Computed values

Crystal, Space group, Case, lab value, Functional, Volume [A^3/atom]
α-quartz SiO2, P3121, "biaxial ε∥ = -2%, (0001) plane", unstrained SiO2 (P3221): volume = 12.56 Å³/atom (diffraction), PBE, 12.9
ordered GeS0.4Se0.6, Immm, pressure: 0.5 GPa, -, WC, 21.1